How well do first-principles methods describe C26H18Se2 (P-1)?

Volume: calculated: r2SCAN+D3(BJ) 10.39 Å³/atom; HSE06+D3 10.75 Å³/atom | experiment: 11.06 Å³/atom (292 K, diffraction)